PdPtSe2S2, 2D sheet, uniaxial strain ε_xx = +1.5%, x ∥ shortest lattice vector / DFT (PBEsol) / calculated lowest direct band-gap energy E_dir 1.381 eV
SiGe5N8 (space group #6), (001)-plane biaxial strain: +1.5%, cell clamped out of plane / HSE06@PBE / calculated band gap 3.67 eV
HfZrSe2Te2, 2D sheet / DFT (PBEsol) / N(E) within ~0.2 eV of E_F 0.227 states/eV per atom
HfZr2TiO8 (space group #21) / PW91 / V/N 13.8 Å³/atom
Co3Al2GeO8 (space group #44), under uniaxial strain of -0.75% in the [100] direction / hybrid DFT (HSE06) / maximum local spin moment 2.504 μB
TiSiC2 (space group #156) / DFT (PBE) (remark: doubtful) / CBM effective mass 0.80 m_0
GeSi2 (space group #164), biaxially strained by -1.2% in the (0001) plane / hybrid DFT (HSE06) / calculated band gap 0.86 eV
In3AsSb2 (space group I-4m2) / DFT (r2SCAN) / lattice parameter a 4.539 Å / lattice constant c 19.18 Å / ρ_calc 5.570 g/cm³ / average nearest-neighbor distance 2.757 Å
MgCd2ZnTe4 (space group #156) / rSCAN (remark: doubtful: it includes the strain energy of another functional's geometry) / formation enthalpy -0.66 eV per atom
TiTaSi2 (space group P-6m2) / DFT (PBEsol) / N(E) within ~0.2 eV of E_F 0.419 states/eV per atom / average v_F 6.582 10⁵ m/s / G_VRH 65.75 GPa / Young's modulus E in the Hill approximation 174.7 GPa / elastic stiffness constant C11 204.4 GPa / elastic stiffness constant C12 146.3 GPa
GeBi2S2Te2 (space group #160) / rVV10 (remark: doubtful: the gap is so narrow that the bands may be crossed or inverted) / calculated lowest direct band-gap energy E_dir 0.164 eV
tantalum pentoxide (space group #59) / DFT (PBE) / formation enthalpy -2.92 eV per atom [lab value: Ta2O5 (phase not stated): formation enthalpy = -2100 kJ/mol (298 K)]
BaFeO3 (space group #221), AFM stacking of FM (111) layers / DFT (PBEsol) / V/N 11.8 Å³/atom [lab value: BaFeO3 (R3m): volume = 13.08 Å³/atom (293 K, diffraction)]
VW (space group #65) / MS2 / N(E) within ~0.2 eV of E_F 0.914 states/eV per atom / average v_F 4.864 10⁵ m/s
Na2V3S6Te (space group #189) / PET-OMat-S (machine-learned potential) / V/N 19.2 Å³/atom
KBe2BO3H2 (space group #155) / SevenNet-l3i5 (machine-learned potential) / formation enthalpy -1.75 eV per atom
KMgNiO6I (space group P312), +2.4% biaxial strain in the (0001) plane / mBJ (remark: doubtful) / orientationally averaged effective hole mass (harmonic average) 5.057 m_0
BST50 (space group #107), under uniaxial strain of +1.5% in the [100] direction / GLLB-SC / CBM effective mass 0.79 m_0
hcp potassium (space group #194) / DFT (PBE) / N(E) within ~0.2 eV of E_F 0.745 states/eV per atom / average v_F 7.911 10⁵ m/s / total energy with respect to the body-centered cubic phase 1.18 meV atom⁻¹
spinel Sn3N4 (space group Fd-3m) / DFT (PBEsol) / V/N 13.2 Å³/atom
Cd2I3Cl (space group #166) / PBE+D3(BJ) / static relative permittivity 9.6
NdRh3C (space group #221), biaxially strained by -0.75% in the (001) plane / revPBE / strain energy 1.405 meV atom⁻¹ / mean biaxial stress (tension positive) -1.987 GPa
ZnBi2SnO6 (space group #146) / HSEsol / calculated lowest direct band-gap energy E_dir 4.465 eV
Sr2TiSnO6 (space group P4/mmm) / DFT (PBEsol) / calculated band gap 3.01 eV